At the DFT (r2SCAN) level, Mg2TiO4 [P4122] (-4.5% biaxial strain in the (001) plane, other dimensions held) shows an electron band mass of 2.16 m_e.
According to MACE-MPA-0 (machine-learned potential), tetragonal Zn<sub>2</sub>Mn<sub>3</sub>O<sub>5</sub> [No. 139] has a volume of 11.1 A^3/atom.
At the DFT (r2SCAN) level, antifluorite dilithium selenide shows a calculated lowest direct band-gap energy E<sub>dir</sub> of 4.210 eV.
Measurements on In3PAs2 (alloy, F-43m) find a band gap of 0.7 eV (0 K, transmission edge and photoluminescence). At the HSE03 level, trigonal In<sub>3</sub>PAs<sub>2</sub> [No. 156] shows a calculated lowest direct band-gap energy E<sub>dir</sub> of 0.526 eV.
As measured, MnB2 (P6/mmm) at ambient pressure has an ordered moment of 2.6 μB (powder, for Mn, neutron diffraction). According to DFT-PBEsol, hexagonal manganese diboride (MnB<sub>2</sub>) [No. 191] (external pressure of 5 GPa) has a density of states N(E) averaged over approximately E<sub>F</sub> ± 0.4 eV of 0.273 states/eV per atom and a maximum local spin moment of 2.111 Bohr magnetons.
According to DFT-PBEsol, NbSi4C5 [P3m1] has a volume of 11.0 A^3/atom.
According to DFT-PBE, rhombohedral Hf<sub>2</sub>Zr<sub>2</sub>NbN<sub>5</sub> [No. 160] ((0001) biaxial strain, ε = -1.5%) has a cell length a of 3.169 Å, a c lattice constant of 39.73 Å, a density of 10.13 g/cm³, a nearest-neighbor distance averaged over all atoms of 2.244 Å, a shortest N–X distance (X in the first shell) of 2.217 Å and a maximum distance from N to its first-shell neighbors of 2.299 Å.
According to LAK, hexagonal MnFeAs [No. 189] has a calculated band gap of 0.00 eV.